Formula; Symmetry; System; Functional; Remark; Result; experiment
Zr6Al2P; P-62m; -; PET-MAD-S 1.6 (machine-learned potential); -; volume 20.5 Å³/atom; -
ZrNbRuN3; P6322; -; LDA; -; volume 10.6 Å³/atom; -
ScInN2; R-3m; under an applied pressure of 5 GPa; r2SCAN; without LO-TO splitting; top optical phonon 617 cm-1; -
Mg3SSe2; Immm; under an applied pressure of 2.5 GPa; PBEsol; without LO-TO splitting; top optical phonon 277 cm-1; -
TiCrRu4Ir2; Cmmm; -; PBEsol+SOC; -; density of states within about 0.4 eV of the Fermi level 0.999 states/eV per atom; -
Ag2CdGeSe2Te2; Fmm2; -; r2SCAN; without LO-TO splitting; top optical phonon 242 cm-1; -
Hf2ZrRh; P4/mmm; uniaxially strained by +0.8% along [110]; HSEsol+SOC; -; "density of states within about 0.2 eV of the Fermi level 0.680 states/eV per atom; mean Fermi velocity 4.097 10⁵ m/s; energy relative to the unstrained cell 0.635 meV/atom; uniaxial stress, positive in tension 1.285 GPa"; -
KTe; Pbam; -; PBEsol+D4+SOC; -; volume 33.0 Å³/atom; KTe (P63/mmc): volume = 42.70 Å³/atom (diffraction)
MgTe; F-43m; -; PBEsol; without LO-TO splitting; top optical phonon 240 cm-1; MgTe (phase not stated): zone-centre TO phonon = 235 cm⁻¹ (300 K, Raman spectroscopy)
15R-zinc sulfide; R3m; uniaxially strained by +1.2% along [11-20]; MACE-MPA-0 (machine-learned potential); -; volume 20.4 Å³/atom; unstrained ZnS (15-layer polytype, R3m): volume = 19.85 Å³/atom (diffraction)
SrNi2Si2N; I4/mmm; +3% strain along [100], no Poisson relaxation; r²SCAN-L; -; "density of states within about 0.2 eV of the Fermi level 0.349 states/eV per atom; energy relative to the unstrained cell 6.665 meV/atom; uniaxial stress, positive in tension 5.109 GPa"; -
CsKO; R3m; -; PBEsol; -; energy of formation -1.06 eV/atom; -
HfZr2S2Se4; P3m1; -0.75% biaxial strain in the (0001) plane; TASK; -; computed smallest direct gap 1.591 eV; -
AgGa3As2Te2; P-4m2; -; LDA; -; energy of formation -0.23 eV/atom; -
Nb3VO10; P1; -; SevenNet-0 (machine-learned potential); -; "highest zone-centre vibration of the computed cell 994.6 cm⁻¹; energy of mixing from V2O5 and Nb2O5 in the Cc structure -12.21 meV/atom"; -
Ga4TeSe5; P1; -; HSE06; -; "density 5.035 g/cm³; mean distance to the nearest neighbour 2.435 Å; lattice constant a 6.735 Å; lattice constant b 6.874 Å; lattice constant c 6.898 Å; mean distance from Se to its 2 nearest neighbours 2.442 Å"; -
CsBrCl2; R-3m; -; LDA; -; bulk modulus 22 GPa; -
silicon ditelluride; I-42d; uniaxially strained by +0.8% along [001]; PBEsol; -; volume 32.4 Å³/atom; -
In2MnCdF6; Fm-3m; -; PBEsol; not the ground state; volume 15.9 Å³/atom; -
MgScGa2; P4/mmm; -; MACE-MPA-0 (machine-learned potential); -; "elastic constant C44 55.24 GPa; Poisson's ratio (Hill average) 0.234; longitudinal speed of sound in a polycrystal 5.231 km/s; transverse speed of sound in a polycrystal 3.083 km/s; elastic Debye temperature 384.5 K"; -
BaMgB2O5; C2; +0.5% biaxial strain parallel to (100); r²SCAN+D3(BJ); -; "energy relative to the unstrained cell 0.231 meV/atom; mean in-plane stress, positive in tension 0.571 GPa"; -
Cs2SrZnBr6; Fm-3m; -; LDA; -; computed band gap 2.56 eV; -
magnesium molybdate; C2/c; -; r2SCAN; -; "density 4.498 g/cm³; mean distance to the nearest neighbour 1.840 Å; lattice constant b 5.712 Å; lattice constant c 4.819 Å"; -
Zr3Sb; Pmmn; -; HSE06; doubtful: it includes the strain energy of another functional's geometry; energy of formation -0.44 eV/atom; -
Al6AsN5; P31m; -; PET-OMAD-S (machine-learned potential); -; volume 12.0 Å³/atom; -
Ba2Ag2SeTeF2; P4mm; -1.5% biaxial strain parallel to (100); PBEsol+D3(BJ); -; "energy relative to the unstrained cell 3.537 meV/atom; mean in-plane stress, positive in tension -1.618 GPa"; -
magnesium germanium nitride; I-42d; -2.4% biaxial strain parallel to (110); PBEsol on HSE06 bands+SOC; -; "electron mobility at 300 K (mean over directions) 643.4 cm²/(V s); electron mobility at 300 K (in the strained plane, on average) 605.3 cm²/(V s); electron mobility at 300 K (normal to the strained plane) 719.6 cm²/(V s); hole mobility at 300 K (normal to the strained plane) 53.12 cm²/(V s)"; -
Hg3ZnSeSTe2; Amm2; -; HSE06; -; volume 29.7 Å³/atom; -
Ti2Mo2Ru; I4/mmm; -; HSE06; -; density of states within about 0.2 eV of the Fermi level 0.410 states/eV per atom; -
LuAgZn2; Fm-3m; -; PBEsol; -; bulk modulus 93 GPa; -
LiSnF3; R3m; constrained to the LiGeF3 lattice; HSE06; -; computed smallest direct gap 5.148 eV; -
Hf2TiGeO8; C222; constrained to the Hf2SnGeO8 lattice; PBEsol; -; computed band gap 2.74 eV; -